Calculated properties

Experimentally, IrSi (Pnma) has a volume of 13.99 Å³/atom (diffraction). Within GGA-PBE, IrSi (space group P213) is found to have a volume of 13.5 Å³ per atom.

Within r2SCAN+rVV10, Sc4InBAs6 (space group P3m1) is found to have a formation energy of -0.61 eV per atom.